First-principles data

HfTaRh2 (P-1, no. 2)
functional: MS0
remark: doubtful: the cell and its end members may not have kept one structure
TaRh–HfRh mixing energy (P21/m endmembers as reference): 34.13 meV per atom

MnGe2I6 (C2/m, no. 12), lattice fixed to that of MgGe2I6
functional: PBEsol+DMFT
maximum long-time d-shell magnetic moment in the paramagnetic phase: 4.878 Bohr magnetons
highest instantaneous on-site magnetic moment of the d electrons: 4.891 Bohr magnetons

BaSi2 (P6/mmm, no. 191)
functional: HSE06
V/N: 24.8 Å3/atom
experiment: volume 26.87 Å³/atom (diffraction)

Cu2GeSe3 (Cmc2_1, no. 36)
functional: vdW-DF2
E_f: -0.26 eV atom⁻¹
experiment: Cu2GeSe3 (Cc): formation enthalpy -173.9 kJ/mol (powder, 298 K, EMF with a solid Cu+ electrolyte)

MgScZn2 (Fm-3m, no. 225)
functional: HSE06
E_f: -0.31 eV atom⁻¹

zincblende SiGe, uniaxial [110] strain of -0.5%
functional: HSE06
theoretical minimum direct band gap: 2.610 eV

TiSn2S3Se3 (P3m1, no. 156)
functional: B1WC
theoretical minimum direct band gap: 1.103 eV

CaIrPd (Imma, no. 74)
functional: PBEsol
electron-phonon resistivity at 300 K: 17.5 μΩ·cm

CaPb2Br5Cl (Cm, no. 8)
functional: r2SCAN
V/N: 33.6 Å3/atom

NaIBr6 (R-3)
functional: r2SCAN
static k value: 9.5

NiAu2Ag (Cm)
functional: MACE-MPA-0 (machine-learned potential)
V/N: 16.3 Å3/atom

Ca3SnGe2Te6 (P1, no. 1)
functional: r2SCAN
V/N: 31.8 Å3/atom

Ga3Al3B2As8 (R3m, no. 160)
functional: PBEsol
remark: doubtful: the gap is so narrow that the bands may be crossed or inverted
theoretical minimum direct band gap: 0.124 eV

Cu2In2S3Te (C2, no. 5), [100], [010] shear strain component = +1.2%
functional: PBEsol
remark: doubtful: the gap is so narrow that the bands may be crossed or inverted
theoretical energy gap: 0.05 eV

NaBSiS4 (I-4, no. 82)
functional: PET-OMAD-S (machine-learned potential)
E_f: -0.71 eV atom⁻¹

Ag2NiSn (P4/mmm, no. 123)
functional: MACE-MPA-0 (machine-learned potential)
GH: 23.37 GPa
aggregate Young's modulus Y (VRH): 64.38 GPa
elastic stiffness coefficient c11: 111.0 GPa
elastic stiffness coefficient c12: 94.62 GPa
elastic stiffness coefficient c13: 67.20 GPa
elastic stiffness coefficient c33: 112.5 GPa

Sc2GaN3 (Immm, no. 71)
functional: r2SCAN
incompressibility: 214 GPa

In2BP3 (I-4m2, no. 119), -3.6% biaxial strain in (001), no Poisson relaxation
functional: PET-OMAD-S (machine-learned potential)
ΔE vs. the undeformed cell: 31.90 meV per atom
average in-plane stress (σxx + σyy)/2 (tensile > 0): -7.662 GPa

Zr2TiSe4Te2 (C2/m, no. 12)
functional: HSE06+D3(BJ)
E_f: -1.26 eV atom⁻¹

MgCd5Te6 (C222, no. 21)
functional: SevenNet-l3i5 (machine-learned potential)
min. optical phonon freq. at Γ (imag. as negative): 28.21 cm-1

Ti2TaBi (P4/mmm, no. 123)
functional: PBEsol
electronic density of states near the Fermi level (within about 0.2 eV): 0.768 states/eV per atom
average band velocity magnitude at EF: 3.326 10⁵ m/s
GH: 68.43 GPa
aggregate Young's modulus Y (VRH): 175.1 GPa
elastic stiffness coefficient c11: 212.6 GPa
elastic stiffness coefficient c12: 105.8 GPa

LuInV2O8 (I-4, no. 82)
functional: r2SCAN-L
V/N: 11.3 Å3/atom

MgLi2TiSe4 (I-4, no. 82)
functional: PBEsol
Debye temperature from elastic constants: 194.8 K

MgZn5SSe5 (Cm, no. 8)
functional: SevenNet-0 (machine-learned potential)
E_f: -0.69 eV atom⁻¹